First-principles data

Sc2AlN3 (P2/m)
functional: r²SCAN
minimum optical phonon frequency ω_min at the Γ point (imaginary modes negative): 68.00 1/cm

Ga2AlPO7 (Cm)
functional: PBEsol
calculated lowest direct band-gap energy E_dir: 3.986 eV

NbCuIn2 (P4/mmm)
functional: PBEsol
near-Fermi-level density of states (DOS, window half-width ≈ 0.2 eV): 0.273 states/eV per atom
average Fermi velocity: 5.872 10⁵ m/s
G_H: 66.87 GPa
Hill-averaged Young's modulus: 170.7 GPa
elastic constant C11: 201.1 GPa
elastic constant C12: 80.28 GPa

AlB2-type CaSi2 (P6/mmm), at 10 GPa
functional: MACE-MPA-0 (machine-learned potential)
remark: without LO-TO splitting
highest-frequency Γ mode without LO–TO splitting: 458 1/cm
lab value: CaSi2 (layered Zintl phase, R-3m) at ambient pressure: highest zone-centre phonon = 415 cm⁻¹ (powder, Raman spectroscopy)

AuCa2N (R-3m)
functional: r²SCAN0
calculated band-gap energy: 2.22 eV

TaNaOCl4 (C2), (100) biaxial strain, ε = -1.6%
functional: rVV10
atomic volume: 22.0 Å3/atom

Al3IrTi (P3m1)
functional: optB88-vdW
enthalpy of formation: -0.53 eV per atom

Al4MgAs4Se (R3m)
functional: PET-OMat-S (machine-learned potential)
remark: without LO-TO splitting
highest-frequency Γ mode without LO–TO splitting: 379 1/cm

Sc2ZrAg3 (P4/mmm)
functional: r²SCAN+SOC
enthalpy of formation: -0.17 eV per atom

Cs2Y2CaMgSe6 (Amm2)
functional: PET-MAD-S 1.6 (machine-learned potential)
bulk modulus K: 22 GPa

AuAg (Pmma), with the lattice vectors of PdAu
functional: LDA
near-Fermi-level density of states (DOS, window half-width ≈ 0.2 eV): 0.242 states/eV per atom
average Fermi velocity: 12.15 10⁵ m/s

ordered Cs1.5Li1.5Bi (R-3m)
functional: evGW@r²SCAN
calculated band-gap energy: 1.82 eV